Simulation summary

In experiments on BaCd2As2 (P-3m1), the band gap is 0.73 eV (powder, photoluminescence) and the band gap is 0.4 eV (CaAl2Si2-type trigonal, ceramic, four-probe electrical resistivity versus temperature). Calculations on CaAl2Si2-type BaCd2As2 with HSE06 hybrid DFT yield a computed least direct gap of 0.98 eV and a computed band gap with spin-orbit coupling of 0.89 eV.
With r2SCAN+U, we obtain for Mn4Nb2O9 (P-3c1) a mean electron effective mass of 2.00 m_e.
With r2SCAN meta-GGA, we obtain for Ti3P (P4_2/n, #86) (remark: metallic, and in good metals electrons carry most of the heat) a bulk over shear modulus of 1.72, a longitudinal sound speed of 7.51 km/s, a transverse sound speed of 4.30 km/s, a mean sound speed of 4.78 km/s, a Debye temperature of 572 K and a minimum lattice thermal conductivity of 1.5 W/(m K).
Calculations on SrLaMnN4 (P2_1/m, #11) with r2SCAN meta-GGA yield a mean electron effective mass of 1.70 m_e.